C2N2O (Cmce) / rVV10 / mean atomic volume 16.9 Å^3/atom
CuAu-ordered copper indium sulfide / HSE06 / mean atomic volume 21.4 Å^3/atom; vs expt.: CuInS2 (I-42d): volume = 21.20 Å³/atom (diffraction)
D022 InPd3 / PET-OMat-S (machine-learned potential) / mean atomic volume 16.4 Å^3/atom
monoclinic Pd2Pt7AuAg (Cm, #8), (010) in-plane biaxial strain of +1% / r2SCAN / mean atomic volume 15.6 Å^3/atom
MgCu2O3 (Pmmn) / AM05 / mean atomic volume 9.9 Å^3/atom; vs expt.: volume = 9.94 Å³/atom (diffraction)
hexagonal molybdenum phosphide, (11-20) in-plane biaxial strain of -1% / r2SCAN / mean atomic volume 14.2 Å^3/atom; vs expt.: unstrained MoP (P-6m2): volume = 14.35 Å³/atom (diffraction)
LaPtSnSi (Cmcm) / optB86b-vdW / mean atomic volume 22.5 Å^3/atom
Y8C2BiP3 (Amm2) / r2SCAN+SOC / mean atomic volume 23.4 Å^3/atom
tetragonal CeLi2Au3 (P4/mmm, #123) / MS-B86bl / mean atomic volume 17.5 Å^3/atom
hexagonal MgHf5 (P-62m, #189) / PBEsol / mean atomic volume 21.3 Å^3/atom
orthorhombic Cs3H2F (Cmcm, #63) / PBEsol / mean atomic volume 28.8 Å^3/atom
tetragonal CaWMnP2 (I-4m2, #119), -2% [100] uniaxial strain / PBEsol / mean atomic volume 16.2 Å^3/atom
cubic Ca6Al2O (Fm-3m, #225) / SevenNet-l3i5 (machine-learned potential) / mean atomic volume 26.1 Å^3/atom
orthorhombic BaIrO2 (Cmcm, #63), (010) in-plane biaxial strain of +1% / PET-OMAD-S (machine-learned potential) / mean atomic volume 17.2 Å^3/atom
HfTiGe2O8 (I-4), +0.8% biaxial strain in the (001) plane / rSCAN / mean atomic volume 10.0 Å^3/atom
tetragonal SrCo2SiGe (I4mm, #107) / TM / mean atomic volume 16.4 Å^3/atom
tetragonal CrRh2Pb (I4/mmm, #139), (001) in-plane biaxial strain of -1% / r2SCAN / mean atomic volume 15.8 Å^3/atom
orthorhombic Ba4SSe3 (Cmmm, #65) / PBEsol / mean atomic volume 34.3 Å^3/atom
tetragonal Pd9Ni2Au (P4/mmm, #123), at 9 gigapascals / PBEsol / mean atomic volume 13.6 Å^3/atom
tetragonal LaMnPtGe2 (I-4m2, #119), (001) in-plane biaxial strain of -3% / r2SCAN / mean atomic volume 18.9 Å^3/atom
pyrite palladium diselenide, +2% [010] uniaxial strain / LDA+SOC / mean atomic volume 19.0 Å^3/atom; vs expt.: unstrained PdSe2 (Pbca): volume = 21.20 Å³/atom (diffraction)
tetragonal tungsten oxytetrachloride (WOCl4) (I4, #79) / rev-vdW-DF2 / mean atomic volume 23.1 Å^3/atom; vs expt.: volume = 23.94 Å³/atom (diffraction)
CdI2-type zirconium ditelluride, +2% [11-20] uniaxial strain / r2SCAN+D3(BJ) / mean atomic volume 31.0 Å^3/atom
orthorhombic Au3Cu (Pmmn, #59) / r2SCAN / mean atomic volume 16.2 Å^3/atom; vs expt.: Au3Cu (Pm-3m): volume = 17.07 Å³/atom (diffraction)
triclinic C3H20Cl2N2O5Pt (P-1, #2), at 0.5 gigapascals / rVV10 / mean atomic volume 8.8 Å^3/atom; vs expt.: C3H20Cl2N2O5Pt (P-1) at ambient pressure: volume = 9.32 Å³/atom (150 K, diffraction)
Co3AuNi4 (Cm) / PET-OMat-S (machine-learned potential) / mean atomic volume 11.8 Å^3/atom
beta-lithium orthotantalate / r2SCAN (remark: doubtful: the cell isn't fully relaxed) / mean atomic volume 9.3 Å^3/atom; vs expt.: volume = 9.43 Å³/atom (293 K, diffraction)
trigonal MgAl2HfO6 (P-3m1, #164) / r2SCAN+D3(BJ) / mean atomic volume 11.0 Å^3/atom
monoclinic hexaindium heptasulfide (In6S7) (P2_1/m, #11), -0.8% [010] uniaxial strain / r2SCAN / mean atomic volume 23.4 Å^3/atom; vs expt.: unstrained In6S7 (P21/m): volume = 22.86 Å³/atom (diffraction)
hexagonal BaMg6Ag4 (P-6m2, #187) / MACE-MPA-0 (machine-learned potential) / mean atomic volume 23.3 Å^3/atom
rhombohedral TlLi2BiCl6 (R-3, #148) / HSE06 / mean atomic volume 29.7 Å^3/atom
LuTaO4 (I41/a), at 20 GPa / r2SCAN / mean atomic volume 10.7 Å^3/atom; vs expt.: LuTaO4 (P2/c) at ambient pressure: volume = 11.92 Å³/atom (diffraction)